compound & space group & case & experimental value & method & remark & result \\
\hline
ordered GaP₀.₄As₀.₆ & Cm & - & GaP0.4As0.6 (alloy, F-43m): band gap = 1.91 eV (300 K) & PBE0@PBE & - & calculated E_g^dir 2.442 eV \\
Al₃Ga₂InN₆ & Cm & -1.5% axial strain in the [100] direction & - & DFT-PBEsol & - & cell volume per atom 11 Å³/atom \\
ordered In₀.₅Ga₀.₅Se₀.₅Te₀.₅ & - & 2D form, biaxially strained in plane by +1.2% & - & DFT (LDA) & doubtful & E_vac − E_VBM 5.2 eV \\
ordered Ga₀.₇₅Al₀.₂₅P₀.₇₅Sb₀.₂₅ & Amm2 & - & - & DFT (LDA) & - & formation enthalpy -0.3 eV per atom \\
TlCuSe₂ & I4̄2d & +1.5% biaxial strain in (001), no Poisson relaxation & - & DFT-HSE06 & - & calculated E_gap 0.0 eV \\
Zn₇SeTe₆ & R3̄m & - & - & PET-OMAD-S (machine-learned potential) & without LO-TO splitting & ω_max(Γ) 153 1/cm \\
OsPt2 & Immm & - & - & LDA (VWN) & - & electronic DOS in a window of about ±0.2 eV centered on the Fermi energy 1.361 states/eV per atom; mean Fermi speed 3.479 10⁵ m/s \\
Ru₂AsS & Pmm2 & using the Ru₂PS cell parameters & - & DFT (LDA) & - & average nearest-neighbor distance ⟨d_NN⟩ 2.334 Å; mean distance d_avg of the 6 nearest atoms from the As site 2.585 Å \\
InBiSTe₂ & - & 2D form & - & GLLB-SC & - & calculated E_g^dir 1.496 eV \\
NiPt₃Si₄ & Cmc2₁ & - & - & DFT-PBEsol & - & lattice parameter a 7.054 Å; b lattice parameter 11.74 Å; length of lattice vector c 5.477 Å; theoretical density 11.07 g/cm3; average nearest-neighbor distance ⟨d_NN⟩ 2.365 Å; shortest center-to-vertex distance in the Ni coordination polyhedron 2.342 Å \\
Ba₂AlNbO₆ (barium aluminum niobate) & P4/mmm & - & - & DFT-PBE & - & calculated E_gap 0.4 eV \\
Bi₃Cu₂Au & P3̄m1 & - & - & PW91 & - & cell volume per atom 23 Å³/atom \\
ZrSiSe (zirconium silicon selenide) & P4/nmm & - & - & DFT (LDA) & doubtful: it includes the strain energy of another functional's geometry & formation enthalpy -1.2 eV per atom \\
ordered Ba₀.₅Sr₀.₅RuO₃ & Fm3̄m & -1.5% equibiaxial strain in (111) & - & DFT-r2SCAN & - & electronic DOS in a window of about ±0.2 eV centered on the Fermi energy 0.264 states/eV per atom; spin polarisation near the Fermi level -56.43 %; largest atomic spin magnetic moment 1.419 Bohr magnetons \\
Zn2GaSc3O8 & R-3m & - & - & DFT-PBEsol & - & minimum optical phonon frequency ω_min at the Γ point (imaginary modes negative) 104.0 1/cm; average electronic part of the relative permittivity 4.507; directionally averaged long-wavelength refractive index 2.123; linear birefringence (e-ray index minus o-ray index) -0.030 \\
WSeTe & - & 2D form & - & r2SCAN+rVV10 & - & conduction band minimum below the vacuum level 3.6 eV \\